Simulation summary

1. Ti3Cu2O [P4132]: MACE-MPA-0 (machine-learned potential) energy of formation -1.01 eV per atom
2. wurtzite CdTe [P63mc]: LDA volume 33.5 Å³ per atom [experiment: CdTe (F-43m): volume = 34.01 Å³/atom (diffraction)]
3. hexagonal MoCrC2 [#194], Co substituting for Cr, dopant: Co, 25%: r2SCAN lattice constant a 2.851 Å, lattice constant c 10.68 Å, mean distance from the doped site to its 6 nearest neighbours 2.017 Å, change in volume per atom -0.603 %
4. tetragonal ordered In0.8Al0.2As0.8Sb0.2 [#119], Ga substituting for Al, 1 out of 5: PBEsol substitution energy 0.29 eV
5. orthorhombic Ru2Co3NiAl6 [#47], neutral antisite Ni on the Al sublattice (next to 6 Al, 4 Co, 2 Ni and 2 Ru), 24-atom supercell, elemental reference states: PBEsol defect formation energy 1.77 eV
6. rhombohedral ordered Hg0.2Zn0.8S0.2Te0.8 (11-20) surface [#160], 8.5 Å thick layer: LDA ionization potential 5.49 eV
7. Au4Ga3Sb3 [P3m1], Ag substituting for Au (site 3 of 4), 1 in 12: MACE-MPA-0 (machine-learned potential) substitution energy 0.56 eV
8. InAl5Sb6 [Pm], neutral Sb vacancy (site 6 of 6), 48-atom cell: r2SCAN net spin moment of the cell 1 μB, largest spin moment on one atom 0.152 μB
9. orthorhombic CaInClBr2 (110) surface [#63], 12.2 Å thick layer: HSE06 calculated smallest direct gap 3.777 eV
10. hexagonal LaHg2 (11-20) surface [#191], 12.5 Å thick layer: PBEsol density of states within about 0.2 eV of the Fermi level 0.866 states/eV per atom
11. trigonal HgSnS [#156]: PET-OMAD-S (machine-learned potential) energy of formation -0.25 eV per atom
12. cubic HfMoFe4 [#216], Zr substituting for Hf, 1 out of 4: TM density of states within about 0.4 eV of the Fermi level 1.228 states/eV per atom, spin polarisation near the Fermi level 15.02 %, net spin moment of the cell 30.5 μB, largest spin moment on one atom 1.978 μB